Computed values

Crystal & Symmetry & System & experiment & Method & Calculated VBM–CBM gap [eV] \\
\hline
CdSc2Zr & P4/mmm & +2.25% biaxial strain in the (001) plane & - & PBEsol & 0.0 \\
Zr3Ti2S7Se3 & P3m1, no. 156 & - & - & HSE06+D3(BJ) & 0.3 \\
rhodium metal (Rh) & R-3m, no. 166 & at 4.5 GPa & Rh (Fm-3m) at ambient pressure: band gap 0 eV (a metal, no gap) & PBEsol & 0.0 \\
Sn3Si4Ge7 & R3m, no. 160 & R3m order with 29% unlike pairs & - & PBEsol & 0.0 \\
Pb3CdSeTe3 & Cm, no. 8 & +3% biaxial strain in the (001) plane & - & B3LYP & 1.4 \\
K2VBr6 & Fm-3m & no spin & - & vdW-DF-cx & 0.0 \\
antiperovskite Ti3AlN & - & +3.6% uniaxial strain along [001] & - & WC & 0.0 \\
K2CaZrSe4 & P2/m & - & - & r2SCAN & 1.1 \\
Mn2FePd9 & P-3m1, no. 164 & on the lattice of Mn2FeNi9 & - & HSE06 & 0.0 \\
NbCu8 & I4/mmm & on the lattice of NbRh8 & - & r2SCAN & 0.0 \\
V2CrMn & Fm-3m, no. 225 & - & - & PBEsol & 0.0 \\
B8 aluminum arsenide & - & +2% uniaxial strain along [0001] & unstrained AlAs (zincblende, F-43m): band gap 2.15 eV (300 K, indirect) & HSEsol+SOC & 0.0 \\